DFT results

- Sr2FeAsO6 in I4/m, tetragonal, (001)-layered antiferromagnetic order: DFT-r2SCAN net magnetization 0.00 Bohr magnetons per atom
- V2Cr2Al5 in Immm, +2% biaxial strain in the (001) plane: rVV10 net magnetization 0.21 Bohr magnetons per atom
- Ba6Re2N6O in R-3, rhombohedral, ε_biax = -1.6% in the (0001) plane: SOGGA net magnetization 0.00 Bohr magnetons per atom
- ZrMn6GaSi5 in P-6m2: DFT-PBEsol net magnetization 0.70 Bohr magnetons per atom
- UBiTe in P4/nmm, tetragonal, +3% (001) biaxial strain, out-of-plane dimension fixed: mBEEF net magnetization 0.93 Bohr magnetons per atom; vs lab value: unstrained UBiTe (P4/nmm): saturation moment per atom = 0.7333 μB (single crystal, along c, 2 K, VSM magnetisation against field)
- ScCr2AlO6 in R3: M06 net magnetization 0.60 Bohr magnetons per atom
- Ba6FeCoC8 in P-1, triclinic: DFT-HSE06 net magnetization 0.14 Bohr magnetons per atom
- CrB-type manganese monoboride, ε_biax = -1.6% in the (010) plane: PBEsol+SOC net magnetization 0.79 Bohr magnetons per atom; vs lab value: unstrained MnB (Cmcm): saturation moment per atom = 0.77 μB (10 K, vibrating-sample magnetometry)